Simulation summary

compound & symmetry & system & functional & remark & result & measured \\
\hline
HfZr2TiS8 & Pmm2 & - & AM05 & - & net spin moment 0.0 μB per atom & - \\
CdPSe$_{3}$ & - & nanosheet, biaxial in-plane strain ε = +1% & r²SCAN & doubtful & IP 6.0 eV & - \\
CdBi$_{2}$SnS$_{6}$ & - & nanosheet & HSE06 & - & calculated min. direct gap 1.899 eV & - \\
ordered Si$_{0.5}$Ge$_{0.5}$ & P6$_{3}$mc & same cell size and shape as SiSn & MACE-MPA-0 (machine-learned potential) & - & C44 26.87 GPa; Poisson's ratio from the Hill-averaged bulk and shear moduli 0.100; speed of sound (longitudinal, polycrystalline) 4.564 km s⁻¹; polycrystalline shear wave velocity 3.042 km s⁻¹; θ$_{D}$ from elastic constants 328.6 K & - \\
ordered CGe$_{0.5}$Si$_{0.5}$ & C2/m & - & PBEsol & - & atomic volume 11 Å^3/atom & - \\
Zn$_{6}$SeTe$_{5}$ & P3m1 & - & PBEsol & - & atomic volume 27 Å^3/atom & - \\
rubidium hydride & Fm-3m & same cell size and shape as KH & r²SCAN & without LO-TO splitting & highest Γ-point phonon frequency 590 cm-1 & - \\
K$_{2}$BiSbS$_{4}$ & C2/m & - & PBEsol & without LO-TO splitting & highest Γ-point phonon frequency 253 cm-1 & - \\
molybdenum(IV) telluride & - & nanosheet & r²SCAN & - & average in-plane Young's modulus of the sheet 82.15 N/m & - \\
Lu8Te & P-62m & -3% uniaxial strain along [11-20], other dimensions held & r²SCAN+SOC & - & D(E) averaged from about 0.2 eV below to about 0.2 eV above E$_{F}$ 0.840 states/eV per atom & - \\
alpha′-Ag$_{3}$In & - & - & PET-OMat-S (machine-learned potential) & - & speed of sound (longitudinal, polycrystalline) 3.107 km s⁻¹; polycrystalline shear wave velocity 1.127 km s⁻¹; θ$_{D}$ from elastic constants 142.8 K & - \\
Be$_{2}$PdZnAl$_{2}$ & Pm & - & RPBE & - & D(E) averaged from about 0.4 eV below to about 0.4 eV above E$_{F}$ 0.312 states/eV per atom & - \\
Mg2GePBr3 & P4/mmm & on the lattice of Mg2SnPBr3 & LDA & doubtful & D(E) averaged from about 0.2 eV below to about 0.2 eV above E$_{F}$ 0.127 states/eV per atom & - \\
YAl$_{2}$N$_{3}$ & Cmc2$_{1}$ & -2% strain applied along the [010] axis & PBE & - & m$_{e}$* 0.61 m_e & - \\
Pb$_{3}$Bi$_{2}$ & P-3m1 & - & r²SCAN & doubtful & D(E) averaged from about 0.2 eV below to about 0.2 eV above E$_{F}$ 0.355 states/eV per atom & - \\
calcite-type aluminium orthoborate & - & +1.5% (0001) biaxial strain & PET-OMat-S (machine-learned potential) & - & atomic volume 8 Å^3/atom & unstrained AlBO3 (R-3c): volume = 7.91 Å³/atom (diffraction) \\
Nd2PtO4 & Fmmm & - & r²SCAN & - & net spin moment 0.0 μB per atom & - \\
MgSnN2 & R3m & - & LDA & - & bulk modulus 130 GPa & - \\
BaSnTi$_{2}$O$_{6}$ & P4/mmm & - & GW (G0W0@PBE) & - & calculated bandgap 2.7 eV & - \\
sodium magnesium trifluoride & Pm-3m & - & r²SCAN & - & calculated bandgap 7.1 eV & - \\
Ag$_{2}$ZnGeH$_{8}$ & P3m1 & - & AM05 & doubtful: it includes the strain energy of another functional's geometry & ΔE$_{f}$ 0.4 eV/atom & - \\
ZrOs$_{2}$ & P6$_{3}$/mmc & -1.2% (0001) biaxial strain & r²SCAN & - & lattice strain perpendicular to the (0001) planes 1.179 % & - \\
PbSbS$_{2}$Br & C2/m & -1% strain applied along the [100] axis & PBEsol & - & energy difference ΔE with respect to the unstrained lattice 0.337 meV/atom; uniaxial stress (+ tensile, − compressive) -0.389 GPa & - \\
ordered In$_{0.5}$Ga$_{0.25}$Al$_{0.25}$N & Cm & - & WC & - & calculated min. direct gap 0.699 eV & - \\
HfZrTiN$_{3}$ & C2/c & - & PBEsol & - & ΔE$_{f}$ -1.9 eV/atom & - \\
Sn$_{2}$GePb$_{5}$ & Pmm2 & +3% (001) biaxial strain & PBEsol & - & distance from Sn to its farthest first-shell neighbor 2.950 Å; lattice strain perpendicular to the (001) planes -3.911 % & - \\
PdGe2 & Cmce & - & LDA & - & D(E) averaged from about 0.4 eV below to about 0.4 eV above E$_{F}$ 0.348 states/eV per atom & - \\
VNb$_{2}$TaO$_{8}$ & Pm & - & PBEsol & - & net spin moment 0.2 μB per atom & - \\
ZrSnSe4 & P-3m1 & +2% biaxial strain in the (0001) plane, other dimensions held & r²SCAN+D3(BJ) & - & average nearest-neighbor distance 2.720 Å; smallest first-neighbour distance of selenium 2.711 Å; distance from Se to its farthest first-shell neighbor 2.729 Å & - \\
ordered Sn$_{0.25}$Si$_{0.25}$Ge$_{0.5}$ & Fmm2 & +1% (001) biaxial strain & PBEsol & - & atomic volume 26 Å^3/atom & - \\
ordered Si$_{0.5}$Sn$_{0.5}$ & P-3m1 & - & revTPSS & doubtful & ⟨v$_{F}$⟩ 4.420 10⁵ m/s & - \\
Ga$_{2}$NCl & P3m1 & - & rVV10 & - & ΔE$_{f}$ -0.4 eV/atom & - \\